First-principles data

vacancy-ordered double perovskite Cs2SnCl6 [Fm-3m], +0.5% biaxial strain in the (001) plane
functional: PBEsol
remark: without LO-TO splitting
top zone-centre optical mode: 294 cm^-1
expt.: unstrained Cs2SnCl6 (vacancy-ordered double perovskite, Fm-3m): highest zone-centre phonon 308 cm⁻¹ (powder, Raman spectroscopy)

GaAl2P2As [I-4m2]
functional: PET-OMat-S+D3(BJ) (machine-learned potential)
remark: without LO-TO splitting
top zone-centre optical mode: 446 cm^-1